Simulation summary

formula; space group; method; remark; result; experiment
BaInGaP2; No. 187; DFT-r2SCAN; -; ΔE_f -0.74 eV/atom; -
Mo2IrB2; No. 127; DFT-PBEsol; -; "density 12.16 g cm⁻³; total DOS at the Fermi energy 0.42 per eV per atom"; -
vacancy-ordered double perovskite Cs2PtCl6; No. 225; r²SCAN+rVV10; -; magnetic moment 0.00 μB per atom; -
Li2BC; No. 160; DFT-r2SCAN; -; ΔE_f -0.32 eV/atom; -
ZrTc2; No. 227; linear response in r²SCAN; -; λ_ep (r2SCAN) 1.77; -
CsKCO3; P63/mmc; DFT-r2SCAN; -; magnetic moment 0.00 μB per atom; -
KGe3P; P3m1; DFT-r2SCAN; -; ΔE_f -0.15 eV/atom; -
UBe16C9; No. 166; DFT-r2SCAN; -; "density 4.27 g cm⁻³; energy above the convex hull of competing phases 21 meV/atom; cohesive energy 5.45 eV/atom; total DOS at the Fermi energy 0.05 per eV per atom"; -
CoNi2Be2Si2; R-3m; DFT-PBEsol; -; ΔE_f -0.54 eV/atom; -
Dy3WO6(BO3); P63; DFT-r2SCAN; 4f levels left out; theoretical band gap 3.80 eV; -
BaPtSb; No. 187; DFT-r2SCAN; -; magnetic moment 0.00 μB per atom; -
CsZnAs; No. 12; an independent-particle absorption spectrum (r²SCAN+rVV10, shifted to HSE06's gap); -; "Δn at 589 nm 1.082; 589 nm refractive index 3.06; theoretical offset of the absorption edge above E_g 0.20 eV"; -
SnF2; No. 15; the Bethe-Salpeter equation (on r²SCAN's bands); -; "E_b^BSE (lowest singlet exciton) 0.600 eV; first bright exciton energy above S_1 0.000 meV; energy of the first non-dark singlet exciton relative to the lowest singlet 0.000 meV; total oscillator strength of the lowest bright exciton 6.05 per nm³; f_osc (first bright exciton, optimal polarization) 18.1 per nm³; exciton singlet–triplet splitting 928.3 meV"; -
trirutile MgTa2O6; -; DFT-HSE06; -; theoretical band gap 4.46 eV; optical gap 4.28 eV (at an unstated temperature, from the absorption edge in transmission, on a single crystal)
ZrTaO3(BO3); No. 146; r²SCAN+rVV10; without LO-TO splitting; highest phonon wavenumber at q = 0 (without LO–TO splitting) 1190 cm⁻¹; -
ZnTiF6; No. 225; DFT-r2SCAN; -; "density 3.24 g cm⁻³; energy above the convex hull of competing phases 8 meV/atom; cohesive energy 4.70 eV/atom"; -